## ordered ZnS0.5Se0.5 (No. 156), biaxially strained by -1% in the (0001) plane
GGA-PBEsol results
lattice constant a: 3.840 Å
lattice constant c: 25.59 Å
density: 4.915 g/cm³
mean distance to the nearest neighbour: 2.349 Å
shortest distance from S to its first shell of neighbours: 2.308 Å
longest distance from S to its first shell of neighbours: 2.339 Å

## epsilon-tantalum nitride (No. 189)
vdW-DF-cx results
volume: 11.3 Å³/atom
experimental value: volume = 11.34 Å³/atom (diffraction)

## HfTi2TaO8 (No. 65)
GGA-PBE results
net moment: 0.08 μB/atom

## PbGeO2, 2D slab
rev-vdW-DF2 results
mean electron mass: 0.64 m_e

## Hf5NbCN5 (No. 156), at a pressure of 16 GPa
optB86b-vdW results
density of states within about 0.4 eV of the Fermi level: 0.286 states/eV per atom

## monoclinic cobalt diantimonide (No. 14), biaxially strained by +2% in the (001) plane
GGA-PBEsol results
theoretical band gap: 0.00 eV
experimental value: unstrained CoSb2 (P21/c): band gap = 0.17 eV (thermal gap)

## SiO2 (silica) (No. 180), biaxially strained by +0.5% in the (0001) plane
mBJ results
remark: doubtful: the pseudopotential, basis or grid may have caused an error
theoretical smallest direct gap: 8.573 eV
experimental value: unstrained SiO2 (P42/mnm): optical gap = 8.75 eV (single crystal, 290 K, optical absorption threshold)

## BaPbTi2O6 (No. 123), at a pressure of 10 GPa
GGA-PBEsol results
change in volume: -4.740 %